{"compound": "cubic Pb4SeS3", "space_group": "No. 221", "method": "WC", "bulk modulus K [GPa]": 60}
{"compound": "SiGe", "space_group": "P1", "system": "neutral Ge interstitial, 48-atom cell, Ge-rich", "method": "SCAN", "remark": "doubtful: it includes the strain energy of another functional's geometry", "formation energy [eV]": 4.00}
{"compound": "hexagonal NbMoN2", "space_group": "No. 187", "system": "Mn-on-Mo substitution, 1/9 substitution", "method": "r2SCAN+rVV10", "mean density of states in a window of roughly ±0.4 eV centred on E_F [states/eV per atom]": 0.361, "degree of spin polarisation around E_F [%]": -1.02, "net spin magnetisation per cell [Bohr magnetons]": 4.155, "highest spin magnetic moment among all atomic sites [Bohr magnetons]": 3.879}
{"compound": "ZnCd4S4Se", "space_group": "Cm", "method": "r²SCAN", "mean interatomic distance between cadmium and its 4 nearest neighbouring atoms [Å]": 2.562, "mean interatomic distance between zinc and its 4 nearest neighbouring atoms [Å]": 2.396}
{"compound": "cubic NiTi2", "space_group": "No. 225", "system": "neutral Ti-site vacancy, nickel-rich, 24 atoms/cell", "method": "PET-OMat-S (machine-learned potential)", "formation energy [eV]": 1.11}
{"compound": "orthorhombic tantalum pentoxide", "space_group": "No. 65", "expt.": "Ta2O5 (phase not stated): band gap 4.2 eV (300 K)", "method": "HSE03", "calculated largest spacing between adjacent energy levels near the Fermi level [eV]": 3.247, "calculated energy gap between occupied and unoccupied states [eV]": 3.247}
{"compound": "ScLaBiFeO6", "space_group": "R3", "method": "HSE06", "remark": "not the ground state", "calculated energy gap [eV]": 3.39}
{"compound": "CdI2-type nickel ditelluride(11-20) surface", "system": "d_slab = 9.7 Å", "expt.": "bulk NiTe2 (P-3m1): band gap 0 eV (a metal, no gap)", "method": "r²SCAN", "calculated energy gap [eV]": 0.00}
{"compound": "monoclinic Sn2SSe", "space_group": "No. 11", "system": "sheet, layer number N = 1", "method": "r2SCAN+rVV10", "IP [eV]": 4.55}
{"compound": "trigonal TiSnS3Se", "space_group": "No. 156", "system": "Ta-on-Ti substitution, 1/4 substitution", "method": "PBE+D3(BJ)", "remark": "doubtful", "net spin magnetisation per cell [Bohr magnetons]": 0.098, "highest spin magnetic moment among all atomic sites [Bohr magnetons]": 0.019}
{"compound": "hexagonal Zr4AlPb(11-20) surface", "space_group": "No. 187", "system": "d_slab = 5.0 Å", "method": "PBE", "remark": "doubtful: it includes the strain energy of another functional's geometry", "surface energy [J/m²]": 1.37}
{"compound": "δ′-NbN", "space_group": "P63/mmc", "method": "PBE", "mean density of states in a window of roughly ±0.2 eV centred on E_F [states/eV per atom]": 0.204, "average v_F [10⁵ m/s]": 4.527}